BaCaHf2O6 in P4/mmm
functional: WC
remark: doubtful: it includes the strain energy of another functional's geometry
formation energy: -3.51 eV/atom

sodium tin phosphide NaSnP in P63mc, +3% biaxial strain in the (10-10) plane
functional: GGA-PBE
remark: doubtful
mean electronic relative permittivity: 10.62
long-wavelength refractive index (mean over directions): 3.259

lead nickel chloride PbNiCl4 in C2/m, -4.5% biaxial strain in the (100) plane
functional: rev-vdW-DF2
largest spin moment on one atom: 1.433 μB
energy relative to the unstrained cell: 24.45 meV/atom
mean in-plane stress, positive in tension: -3.580 GPa

cubic perovskite PbZrO3, started as Pmmm
functional: GGA-PBE
volume: 14.7 Å³/atom
measured: PbZrO3 (Pbam): volume 14.27 Å³/atom (100 K, diffraction)

tungsten selenide WSe2, ultrathin sheet
functional: PBE0@PBE
ionization energy: 5.64 eV

zinc tin oxide ZnSnO2 in P4mm
functional: MACE-MPA-0+D3(BJ) (machine-learned potential)
elastic constant C11: 101.3 GPa
elastic constant C12: 63.87 GPa
elastic constant C13: 6.48 GPa
elastic constant C33: 17.74 GPa
elastic constant C44: -1.98 GPa

LiNi6Si4 in R-3m
functional: GGA-PBE
largest spin moment on one atom: 0.000 μB

Zr-V-Mn compound ZrVMn in Imma
functional: SevenNet-0 (machine-learned potential)
remark: without LO-TO splitting
highest zone-center phonon frequency: 256 cm-1

potassium gold antimonide K3Au3Sb2 in R-3m, -0.75% uniaxial strain along [0001]
functional: PET-OMat-S (machine-learned potential)
volume: 31.8 Å³/atom
measured: unstrained K3Au3Sb2 (R-3m): volume 29.83 Å³/atom (diffraction)

CaCd in R-3m
functional: GGA-PBEsol
volume: 29.9 Å³/atom

rock-salt AgBr in Fm-3m
functional: WC
volume: 23.1 Å³/atom
measured: volume 24.07 Å³/atom (diffraction)

Nb5Mn4P4 in I4/m
functional: GGA-PBE
volume: 13.6 Å³/atom

Li8SrCdB4O12 in P2/m
functional: MACE-MPA-0 (machine-learned potential)
lowest optical phonon at the zone centre (negative if imaginary): 56.55 cm⁻¹

PbTaAsO6 in P312
functional: GGA-PBE
bulk modulus: 102 GPa

scandium aluminum niobium oxide ScAlNb2O8 in C222, +3.6% biaxial strain in the (010) plane
functional: GLLB-SC
calculated band gap: 3.99 eV

Cu6SnSb in Pmm2
functional: PBE+D3
formation energy: 0.02 eV/atom

alpha-Ga2O3 in R-3c, -1.5% biaxial strain in the (0001) plane
functional: GGA-PBEsol
mean electron effective mass: 0.24 m_e
measured: Ga2O3 (alpha (corundum, rhombohedral), R-3c): electron mass 0.297 m_e (film, in the basal plane, infrared ellipsometry)

hawleyite (CdS)
functional: GGA-PBE
calculated smallest direct gap: 1.037 eV
measured: band gap 2.42 eV (sphalerite, 298 K)

Li2GeTeO6 in R3, +2% biaxial strain in the (0001) plane
functional: GGA-PBE
lattice constant a: 5.162 Å
lattice constant c: 13.09 Å
density: 5.114 g/cm³
mean distance to the nearest neighbour: 1.947 Å
shortest distance from Li to its first shell of neighbours: 2.017 Å
longest distance from Li to its first shell of neighbours: 2.239 Å
measured: unstrained Li2GeTeO6 (R3): a = 5.008, c = 14.342 Å (diffraction)

cotunnite HfO2 in Pnma, -2.25% biaxial strain in the (100) plane, other dimensions held
functional: HSE06@PBE
calculated band gap: 5.01 eV
measured: unstrained HfO2 (monoclinic, P21/c): band gap 5.7 eV

strontium calcium nickel oxide SrCaNi4O8 in Pmmn
functional: r²SCAN
net magnetic moment: 0.29 μB/atom

ordered MoS0.5Se1.5 in P3m1, +1.5% biaxial strain in the (0001) plane, other dimensions held
functional: GGA-PBE
calculated band gap: 0.60 eV

scandium indium nitride Sc5InN6 in P-3m1
functional: WC
remark: doubtful: it includes the strain energy of another functional's geometry
formation energy: -1.71 eV/atom

molybdenum telluride MoTe2, ultrathin sheet, -3% biaxial strain in its plane
functional: MACE-MPA-0 (machine-learned potential)
energy relative to the unstrained cell: 20.45 meV/atom
mean in-plane stress, positive in tension: -3.169 N/m